1. RuSe2 (Pa-3), (001) surface, 11.9 Å film: GGA-PBEsol VBM depth below vacuum 5.0 eV
2. (11-20) CdHfO3 surface (No. 161), 5.5 Å film: r2SCANh VBM depth below vacuum 6.7 eV
3. (11-20) As2Ga3Sb surface (No. 156), 8.3 Å film: RPBE VBM depth below vacuum 4.6 eV
4. O4PSb (No. 11), free-standing 2D crystal, 2 layers: PBE+D3(BJ) VBM depth below vacuum 6.5 eV
5. BaH2 (Pnma), (001) surface, 7.8 Å film: PBEsol+D3(BJ) VBM depth below vacuum 3.7 eV
6. (100) CdO surface (No. 136), 9.2 Å film: PBE+D3 VBM depth below vacuum 5.5 eV
7. rhombohedral S2W, free-standing 2D crystal, 1 layer: HSE06@PBE VBM depth below vacuum 5.9 eV; vs experimental value: S2W (R3m): ionisation energy = 5.74 eV (film, 1 layer)
8. (10-11) InLuO3 surface (No. 148), 9.2 Å film: r²SCAN VBM depth below vacuum 5.3 eV
9. NaPF6 (Fm-3m), (001) surface, 11.7 Å film: PBE+D3(BJ) VBM depth below vacuum 9.3 eV
10. Sb4Se3Te3, S atom occupying a Se lattice site (S_Se) (6-fold site) in a sheet, 1 in 6: PBE0@PBE VBM depth below vacuum 5.7 eV
11. F4Sn (No. 139), free-standing 2D crystal, 2 layers: r2SCAN+D3(BJ) VBM depth below vacuum 11.3 eV
12. (0001) GaInO3 surface (No. 148), 19.1 Å film: GGA-PBE VBM depth below vacuum 6.1 eV
13. zinc-blende HgSe (F-43m), (110) surface, 11.1 Å film: RPBE VBM depth below vacuum 5.2 eV; vs experimental value: HgSe (F-43m): ionisation energy = 5.8 eV (photoelectric threshold)
14. (110) zinc-blende GeSi surface (No. 216), 11.9 Å film, hydrogen-capped: GGA-PBE VBM depth below vacuum 4.5 eV
15. (11-20) Al2AsP surface (No. 160), 11.9 Å film: GGA-PBE VBM depth below vacuum 5.5 eV
16. CaZrO3 (P3m1), (11-20) surface, 5.3 Å film: HSE06@PBE VBM depth below vacuum 6.3 eV
17. (11-20) AsIn2P surface (No. 160), 8.6 Å film: PW91 VBM depth below vacuum 5.1 eV
18. MoSSe (No. 186), free-standing 2D crystal, 2 layers: PBE+D3(BJ) (remark: doubtful) VBM depth below vacuum 4.5 eV
19. (010) baddeleyite-type O2Ti surface, 4.9 Å film: GGA-PBE VBM depth below vacuum 6.7 eV; vs experimental value: O2Ti (phase not stated): ionisation energy = 7.3 eV
20. (110) rock-salt ClNa surface (No. 225), 21.8 Å film: GGA-PBEsol VBM depth below vacuum 6.2 eV; vs experimental value: ClNa (Fm-3m): ionisation energy = 9 eV
21. MoWS4, sheet: revPBE VBM depth below vacuum 5.6 eV
22. Bi2SSb2SeTe4, free-standing 2D crystal: PBE+D3(BJ) VBM depth below vacuum 5.2 eV
23. (11-20) CuPt-ordered GaInSb2 surface, 11.4 Å film: PBE+D3(BJ) VBM depth below vacuum 4.5 eV
24. Bi2Te2Se (R-3m), sheet, 1 layer: rev-vdW-DF2 VBM depth below vacuum 5.5 eV